{"compound": "hexagonal Li2O2", "system": "start: HSE06", "observed": "optical gap 3.0 eV (powder, 295 K, UV/Vis diffuse reflectance)", "method": "G0W0 from HSE06", "lowest direct QP gap from one-shot GW starting from HSE06 [eV]": 6.79, "G0W0 offset of the lowest direct gap above the band gap (HSE06 starting point) [eV]": 0.00}
{"compound": "MgIn2SnP4", "space_group": "I-4", "system": "start: HSE06", "method": "G0W0 from HSE06", "lowest direct QP gap from one-shot GW starting from HSE06 [eV]": 1.85, "G0W0 offset of the lowest direct gap above the band gap (HSE06 starting point) [eV]": 0.00}
{"compound": "HfGeTe4", "space_group": "Pmn21", "system": "start: HSE06", "method": "G0W0 from HSE06", "lowest direct QP gap from one-shot GW starting from HSE06 [eV]": 1.34, "G0W0 offset of the lowest direct gap above the band gap (HSE06 starting point) [eV]": 0.11}